Calculated properties

Within DFT-PBEsol, MgSc₂HfO₆ (R3, no. 146) is found to have a cell volume per atom of 11.5 Å³/atom.

Within DFT-r2SCAN, RbClF₂ (R3̄m, no. 166) is found to have a cell volume per atom of 25.9 Å³/atom.

Within PET-OMAD-S (machine-learned potential), AuIn2Ag2Sb (R-3m) is found to have a cell volume per atom of 23.0 Å³/atom.

V₈MoWAl₂ (I4/mmm, no. 139) was studied in DFT-r2SCAN, where its cell volume per atom equals 13.9 Å³/atom.

TaRh₇ (Fm3̄m, no. 225) was studied in DFT-PBEsol, where its cell volume per atom equals 13.9 Å³/atom.

In₂Al₂AsSb₃ (P3m1, no. 156) was studied in DFT-r2SCAN, where its cell volume per atom equals 30.5 Å³/atom.

Within DFT-r2SCAN, Sc₂SbS (P6̄m2, no. 187) is found to have a cell volume per atom of 22.0 Å³/atom.

NbNi4 (I4/m) was studied in DFT-r2SCAN, where its cell volume per atom equals 11.8 Å³/atom.

Within PET-OMAD-S (machine-learned potential), Ta₃NbAsP₃ (Cm, no. 8) is found to have a cell volume per atom of 15.9 Å³/atom.

CsKAgSb (Ama2, no. 40) was studied in GAM, where its cell volume per atom equals 42.9 Å³/atom.

Al₇P₂As₃Sb₂ (R3m, no. 160) was studied in GFN1-xTB (tight binding), where its cell volume per atom equals 22.4 Å³/atom.

KAuBr₂ (R3̄m, no. 166) was studied in DFT-r2SCAN, where its cell volume per atom equals 44.3 Å³/atom.

Within DFT-PBEsol, TiB (Cmcm, no. 63) is found to have a cell volume per atom of 10.4 Å³/atom. Measurements on TiB (Pnma) find a volume of 10.67 Å³/atom (diffraction).

Within SevenNet-0 (machine-learned potential), Sr₃BaO₄ (Pm3̄m, no. 221) is found to have a cell volume per atom of 18.9 Å³/atom.

Li₂LuO₆I (R3̄, no. 148) (8 GPa) was studied in DFT-r2SCAN, where its cell volume per atom equals 10.6 Å³/atom.

Within r2SCAN+D3(BJ), SiBr₂Cl (C2/m, no. 12) (1.5 GPa) is found to have a cell volume per atom of 28.5 Å³/atom.

Within DFT-HSE06, Ba2MgCd3Ge4 (C222) (-0.5% biaxial strain in the (001) plane) is found to have a cell volume per atom of 24.9 Å³/atom.

Within SevenNet-0 (machine-learned potential), ScSnTe (P4/nmm) (+0.5% biaxial strain in the (001) plane) is found to have a cell volume per atom of 25.5 Å³/atom.

Sc4Al2CN (P-3m1) was studied in mBEEF, where its cell volume per atom equals 17.0 Å³/atom.

Within PET-OMat-S (machine-learned potential), Mg₂NiAu (Fm3̄m, no. 225) is found to have a cell volume per atom of 16.0 Å³/atom.

Cs2PtC2 (P-3m1) was studied in DFT-PBEsol, where its cell volume per atom equals 28.0 Å³/atom. Experiment gives it a volume of 28.71 Å³/atom (diffraction).

BeZn₃Te₄ (P4̄3m, no. 215) ((111) in-plane biaxial strain of +0.75%) was studied in DFT-r2SCAN, where its cell volume per atom equals 27.3 Å³/atom.

Within r2SCAN+D3(BJ)-ATM, HfTiAu2 (P4mm) (-1.5% biaxial strain in the (001) plane) is found to have a cell volume per atom of 17.7 Å³/atom.

Ta₂AgF₁₂ (P1̄, no. 2) was studied in r2SCAN+D3(BJ), where its cell volume per atom equals 14.3 Å³/atom. In experiments on it, the volume is 14.84 Å³/atom (diffraction).